Computed values

formula & symmetry & system & measured & theory & volume per atom [A^3/atom] \\
\hline
MgTe & Fm$\bar{3}$m & (111) biaxial strain, ε = +4.5% & unstrained MgTe (P63mc): volume 33.00 Å³/atom (diffraction) & PBEsol & 27.3 \\
AlGaB$_{2}$N$_{4}$ & R3m & at 20 GPa & - & MACE-MPA-0 (machine-learned potential) & 7.8 \\
MoVNb$_{2}$ & Fm$\bar{3}$m & - & - & HSE06 & 16.0 \\
Hg3SSeTe & Cm & - & - & r²SCAN & 30.2 \\
PdNb$_{8}$ & I4/mmm & - & - & PBEsol & 17.2 \\
Ga$_{6}$PtCa & P4/mmm & - & - & MACE-MPA-0 (machine-learned potential) & 19.7 \\
HfSeH2 & R3m & -2.25% biaxial strain in the (0001) plane & - & vdW-DF3-opt1 & 11.4 \\
HfPbK$_{2}$Te$_{4}$ & P2/m & at 1.5 GPa & - & r²SCAN & 33.7 \\